Simulation summary

formula  symmetry  system  lab value  theory  remark  calculated max. energy gap near E<sub>F</sub> [eV]  calculated HOMO-LUMO gap [eV]
ordered Sn<sub>0.5</sub>Si<sub>0.5</sub>O<sub>2</sub>  Cmmm, no. 65  -  -  HSE06+D3(BJ)  -  4.130  4.130
ilmenite zinc metastannate  -  tin-site germanium, substituted fraction x = 1/8  undoped ZnSnO3 (R-3): optical gap = 3.7 eV (at an unstated temperature, by optical absorption)  PBEsol  -  1.482  1.482
ordered WS<sub>1.5</sub>Se<sub>0.5</sub>  C2/m, no. 12  tungsten-site bismuth (next to 4 S and 2 Se), substituted fraction x = 1/8  -  r2SCAN+rVV10  -  0.203  0.000
ordered Hf<sub>0.5</sub>Ti<sub>0.5</sub>O<sub>2</sub>  I-4m2, no. 119  -  Hf0.5Ti0.5O2 (orthorhombic, Pbcn): optical gap = 3.42 eV (nanostructure, nanocrystalline sputtered film, allowed indirect transition, optical transmission)  vdW-DF-cx  -  2.308  2.308
manganese(II) sulfide  R-3m, no. 166  -  -  PBEsol  -  0.349  0.349
15R-silicon carbide  -  carbon-site phosphorus (site 1 of 5), substituted fraction x = 1/20  undoped SiC (15R, R3m): band gap = 3.0 eV (indirect)  GFN1-xTB (tight binding)  -  1.153  0.000
MgCd2S3  Pmn21  Sb substituting for S (next to 4 Cd), 8.33% Sb  -  r2SCAN  -  1.038  0.000
SnSe2  -  Bi substituting for Sn in a sheet, 25% Bi  -  PBE  -  0.333  0.000
antifluorite magnesium germanide  -  neutral germanium on the magnesium site, 24 atoms per supercell  undoped Mg2Ge (cubic, Fm-3m): band gap = 0.55 eV  PBE0  -  0.495  0.495
Ge3Si3N8  Pm  neutral Ge vacancy (site 2 of 3), 28-atom cell  -  rVV10  -  2.174  0.110
6H-zinc sulphide  -  -  band gap = 3.84 eV (6H)  HSE06@PBE  -  3.196  3.196
ordered Sc<sub>0.625</sub>Al<sub>0.375</sub>N  Cmm2, no. 35  -  -  PBE  -  0.566  0.566
aluminum oxide  R-3, no. 148  neutral vacant oxygen site, 40 atoms per supercell  undoped Al2O3 (α, R-3c): band gap = 8.8 eV (direct)  PBE+D4  -  3.963  3.963
WSeS  P3m1  Mo substituting for W (next to 6 S), 1 in 12  WSeS (R3m): optical gap = 1.77 eV (film, 1 layer, 295 K, micro-photoluminescence peak)  HSE06@PBE  -  1.229  1.229
ordered Hf<sub>0.5</sub>Zr<sub>0.5</sub>O<sub>2</sub>  I-4m2, no. 119  oxygen-site fluorine (next to 1 Hf and 2 Zr), with 25% fluorine  -  WC  doubtful: the moment doesn't fit the electron count, so bands are partly filled on this k-mesh  3.806  0.000
GeSb<sub>2</sub>Se<sub>4</sub>  R3m, no. 160  selenium-site arsenic (next to 3 Sb), substituted fraction x = 1/16  -  SCAN  -  0.200  0.000
ordered Mg<sub>0.25</sub>Cd<sub>0.25</sub>Zn<sub>0.5</sub>S  P3m1, no. 156  neutral interstitial fluorine, biaxially strained by +1.5% in the (0001) plane, cell of 32 atoms  -  PBEsol  -  1.827  0.000
HfGeO4  I41/a  neutral Ge-on-Hf antisite, 24-atom cell  -  PBE0@PBE  -  4.065  4.065
HfSiC<sub>2</sub>  P3m1, no. 156  silicon-site aluminum (site 2 of 2), substituted fraction x = 1/8  -  PBEsol  -  0.965  0.000
Al3GaN4  Pm-3m  neutral O interstitial, 32-atom cell  Al0.75Ga0.25N (alloy, wurtzite, P63mc): band gap = 5.25 eV (film, 300 K, deep-UV photoluminescence)  PBE0@PBE  -  3.946  3.946
wolframite-type zinc tungstate  -  oxygen-site nitrogen (2-fold site), substituted fraction x = 1/16  -  PBEsol  -  2.160  0.128
ordered Ge<sub>0.875</sub>Si<sub>0.125</sub>  C2/m, no. 12  neutral silicon on the germanium site (site 5 of 5), 32 atoms per supercell  -  PBE  -  0.262  0.262
PbSi<sub>5</sub>C<sub>6</sub>  Cm, no. 8  -  -  HSE06@PBE  -  1.464  1.464
MgCdSSe  P3m1  neutral S-on-Se antisite, 36-atom cell  -  r2SCAN+D3(BJ)-ATM  -  2.029  2.029